Computed values

Compound, Space group, Method, Result, experimental value
YRhTe, F-43m, HSE, computed band gap 0.89 eV, -
delafossite CuFeO2, R-3m, HSE, atomic volume 11.4 Å3/atom, volume = 11.41 Å³/atom (diffraction)